First-principles data

According to r2SCAN meta-GGA, CaV$_{2}$Al$_{4}$ (I4/mmm) has an energy above hull of 26 meV/atom.
At the r2SCAN meta-GGA level, Y4ScMg3 (P4/mmm) shows a field gradient Vzz (Sc) of 1.56 ×10²¹ V/m², a field gradient's asymmetry (Sc) of 0.00, a quadrupole coupling size (Sc) of 8.27 MHz and a highest NQR line (Sc) of 1.77 MHz.
According to HSE06 with spin–orbit coupling, In0.4375Al0.5Ga0.0625As/GaAs0.625Sb0.375 on GaAs(110) has an electron barrier from the first layer into the second of 0.029 eV.
At the r2SCAN with HSE06 band edges level, the Ta/CdZnTe$_{2}$ (001) contact (remark: this method failed a lab check: a barrier's change between two contacts on one III–V crystal; this method failed a lab check: a barrier's change between two nitrides or other such compounds on Si or Ge) shows an electron barrier of 0.88 eV and a hole barrier of 0.59 eV.
According to r2SCAN meta-GGA, SrAg(SO$_{4}$)$_{2}$ (P$\bar{1}$) has a rms displacement at 298 K (S, a) of 0.081 Å, a rms displacement at 298 K (S, b) of 0.089 Å, a rms displacement at 298 K (S, c) of 0.094 Å, a rms displacement at 298 K (O, a) of 0.110 Å, a rms displacement at 298 K (O, b) of 0.117 Å and a rms displacement at 298 K (O, c) of 0.124 Å.
At the r2SCAN+U with HSE06's shift level, a-Bi$_{12.5}$La$_{1.8}$Te$_{21.4}$O$_{64.3}$ (remark: a learned potential made the glass) shows a theoretical Tauc gap of 3.428 eV and a refractive index at 633 nm of 2.247.
At the r2SCAN meta-GGA level, LaIrC$_{2}$ (Amm2) shows a field gradient Vzz (Ir) of 67.2 ×10²¹ V/m² and a field gradient's asymmetry (Ir) of 0.09.
According to r2SCAN meta-GGA, LaOs$_{4}$Sb$_{12}$ (Im$\bar{3}$) has a field gradient Vzz (Os) of 12.8 ×10²¹ V/m², a field gradient's asymmetry (Os) of 0.00, a quadrupole coupling size (Os) of 266 MHz and a highest NQR line (Os) of 133 MHz.
According to r2SCAN with HSE06 band edges, W on Lu's site in Lu2WO6 (P2/c) (site 4g at 0.3 0.32 0.92, in the growth that favours it most) (remark: further charges may be stable) has a formation energy with Fermi level at valence band top (charge +3) of -9.17 eV, a formation energy with Fermi level at valence band top (charge +2) of -5.83 eV, a formation energy with Fermi level at valence band top (charge +1) of -2.40 eV and a formation energy with Fermi level at valence band top (charge 0) of 1.65 eV.
At the GW (G0W0@r2SCAN) level, Sr$_{2}$Cu$_{2}$ZnO$_{2}$S$_{2}$ (I4/mmm) shows a theoretical least direct gap of 2.55 eV, a theoretical band gap with spin-orbit coupling of 2.54 eV and a theoretical least direct gap with spin-orbit coupling of 2.54 eV. Experiment gives it a band gap of 2.5 eV.
At the r2SCAN shifted to the HSE06 gap level, Na$_{2}$Nb$_{3}$F$_{9}$ (C2/m) shows an efficiency of an ideal solar cell 0.5 μm thick by direct absorption of 8.0 %.
According to r2SCAN meta-GGA, SrCa$_{2}$Al$_{2}$ (C2/m) has a states at the Fermi level of 0.66 per eV per atom.